{"formula": "LiSrCoF6", "sg": "P21/c", "xc": "r2SCAN+U", "average phonon frequency of the Li atoms [cm^-1]": 346, "average phonon frequency of the Sr atoms [cm^-1]": 136, "average phonon frequency of the Co atoms [cm^-1]": 281, "average phonon frequency of the F atoms [cm^-1]": 276}
{"formula": "SrAl2Se2S2", "sg": "Cccm, orthorhombic", "xc": "r2SCAN+rVV10", "average phonon frequency of the Sr atoms [cm^-1]": 100, "average phonon frequency of the Al atoms [cm^-1]": 325, "average phonon frequency of the Se atoms [cm^-1]": 146, "average phonon frequency of the S atoms [cm^-1]": 244}
{"formula": "LiTmSiO4", "sg": "Pnma, orthorhombic", "xc": "r2SCAN", "average phonon frequency of the Li atoms [cm^-1]": 289, "average phonon frequency of the Tm atoms [cm^-1]": 140, "average phonon frequency of the Si atoms [cm^-1]": 590, "average phonon frequency of the O atoms [cm^-1]": 481}
{"formula": "Li2W2O7", "sg": "P-1", "xc": "r2SCAN", "average phonon frequency of the Li atoms [cm^-1]": 364, "average phonon frequency of the W atoms [cm^-1]": 194, "average phonon frequency of the O atoms [cm^-1]": 479}
{"formula": "sodium nickel trifluoride", "sg": "Pnma, orthorhombic", "xc": "r2SCAN+U", "average phonon frequency of the Na atoms [cm^-1]": 189, "average phonon frequency of the Ni atoms [cm^-1]": 240, "average phonon frequency of the F atoms [cm^-1]": 288}
{"formula": "MgZrIrIn", "sg": "F-43m, cubic", "xc": "r2SCAN", "average phonon frequency of the Mg atoms [cm^-1]": 259, "average phonon frequency of the Zr atoms [cm^-1]": 181, "average phonon frequency of the Ir atoms [cm^-1]": 103, "average phonon frequency of the In atoms [cm^-1]": 137}
{"formula": "chalcopyrite CdSnSb2", "xc": "r2SCAN+rVV10", "average phonon frequency of the Cd atoms [cm^-1]": 96, "average phonon frequency of the Sn atoms [cm^-1]": 124, "average phonon frequency of the Sb atoms [cm^-1]": 119}
{"formula": "Ba2FeRuO6", "sg": "Fm-3m, cubic", "xc": "r2SCAN+U", "average phonon frequency of the Ba atoms [cm^-1]": 118, "average phonon frequency of the Fe atoms [cm^-1]": 209, "average phonon frequency of the Ru atoms [cm^-1]": 258, "average phonon frequency of the O atoms [cm^-1]": 377}
{"formula": "Sr2LaSbO6", "sg": "P21/c", "xc": "r2SCAN", "average phonon frequency of the Sr atoms [cm^-1]": 128, "average phonon frequency of the La atoms [cm^-1]": 148, "average phonon frequency of the Sb atoms [cm^-1]": 241, "average phonon frequency of the O atoms [cm^-1]": 381}
{"formula": "Sr3CdIrO6", "sg": "R-3c", "xc": "r2SCAN", "average phonon frequency of the Sr atoms [cm^-1]": 139, "average phonon frequency of the Cd atoms [cm^-1]": 131, "average phonon frequency of the Ir atoms [cm^-1]": 191, "average phonon frequency of the O atoms [cm^-1]": 374}
{"formula": "Ba3La2(CO3)5F2", "sg": "C2/m, monoclinic", "xc": "r2SCAN", "average phonon frequency of the Ba atoms [cm^-1]": 95, "average phonon frequency of the La atoms [cm^-1]": 138, "average phonon frequency of the C atoms [cm^-1]": 1010, "average phonon frequency of the O atoms [cm^-1]": 492, "average phonon frequency of the F atoms [cm^-1]": 208}
{"formula": "AuCrSnSe3", "sg": "Cmcm, orthorhombic", "xc": "r2SCAN", "average phonon frequency of the Au atoms [cm^-1]": 73, "average phonon frequency of the Cr atoms [cm^-1]": 194, "average phonon frequency of the Sn atoms [cm^-1]": 95, "average phonon frequency of the Se atoms [cm^-1]": 146}
{"formula": "Li6Zr2O7", "sg": "C2/c, monoclinic", "xc": "r2SCAN", "average phonon frequency of the Li atoms [cm^-1]": 383, "average phonon frequency of the Zr atoms [cm^-1]": 233, "average phonon frequency of the O atoms [cm^-1]": 397}
{"formula": "MnIn2SnO6", "sg": "R3, rhombohedral", "xc": "r2SCAN+U", "average phonon frequency of the Mn atoms [cm^-1]": 190, "average phonon frequency of the In atoms [cm^-1]": 172, "average phonon frequency of the Sn atoms [cm^-1]": 210, "average phonon frequency of the O atoms [cm^-1]": 429}
{"formula": "barium iron arsenide", "sg": "I4/mmm, tetragonal", "xc": "r2SCAN", "DOS-weighted average phonon frequency ω_av [cm^-1]": 153, "equivalent Debye temperature for the first phonon frequency moment [K]": 294, "max. phononic bandgap width [cm^-1]": 0, "zero-point vibrational energy (ZPVE) [meV/atom]": 28.5, "constant-volume specific heat (Cv, 298 K) [J/g·K]": 0.296, "experimental value": "Debye temperature = 297 K (in the antiferromagnetic phase, from the low-temperature heat capacity, on a single crystal)"}
{"formula": "ZrRhP", "sg": "Pnma, orthorhombic", "xc": "r2SCAN", "DOS-weighted average phonon frequency ω_av [cm^-1]": 218, "equivalent Debye temperature for the first phonon frequency moment [K]": 418, "max. phononic bandgap width [cm^-1]": 77, "zero-point vibrational energy (ZPVE) [meV/atom]": 40.5, "constant-volume specific heat (Cv, 298 K) [J/g·K]": 0.300}
{"formula": "lead diiodate", "sg": "Pbcn, orthorhombic", "xc": "r2SCAN+rVV10", "average phonon frequency of the Pb atoms [cm^-1]": 72, "average phonon frequency of the I atoms [cm^-1]": 198, "average phonon frequency of the O atoms [cm^-1]": 392}
{"formula": "La3MoO6", "sg": "R-3, rhombohedral", "xc": "r2SCAN+U", "average phonon frequency of the La atoms [cm^-1]": 142, "average phonon frequency of the Mo atoms [cm^-1]": 210, "average phonon frequency of the O atoms [cm^-1]": 354}
{"formula": "Cs2NpBr6", "sg": "Fm-3m", "xc": "r2SCAN+rVV10", "average phonon frequency of the Cs atoms [cm^-1]": 47, "average phonon frequency of the Np atoms [cm^-1]": 108, "average phonon frequency of the Br atoms [cm^-1]": 94}
{"formula": "MgAg2In", "sg": "Fm-3m", "xc": "r2SCAN", "average phonon frequency of the Mg atoms [cm^-1]": 197, "average phonon frequency of the Ag atoms [cm^-1]": 81, "average phonon frequency of the In atoms [cm^-1]": 106}
{"formula": "rock salt yttrium monoselenide", "xc": "r2SCAN", "average phonon frequency of the Y atoms [cm^-1]": 116, "average phonon frequency of the Se atoms [cm^-1]": 155}
{"formula": "Ba3InSe4Br", "sg": "I4/mcm, tetragonal", "xc": "r2SCAN+rVV10", "average phonon frequency of the Ba atoms [cm^-1]": 78, "average phonon frequency of the In atoms [cm^-1]": 136, "average phonon frequency of the Se atoms [cm^-1]": 118, "average phonon frequency of the Br atoms [cm^-1]": 94}
{"formula": "Li2Co(SO4)2", "sg": "P21/c, monoclinic", "xc": "r2SCAN+U", "average phonon frequency of the Li atoms [cm^-1]": 391, "average phonon frequency of the Co atoms [cm^-1]": 190, "average phonon frequency of the S atoms [cm^-1]": 694, "average phonon frequency of the O atoms [cm^-1]": 519}
{"formula": "CaSb2F12", "sg": "P-1, triclinic", "xc": "r2SCAN+rVV10", "average phonon frequency of the Ca atoms [cm^-1]": 223, "average phonon frequency of the Sb atoms [cm^-1]": 241, "average phonon frequency of the F atoms [cm^-1]": 320}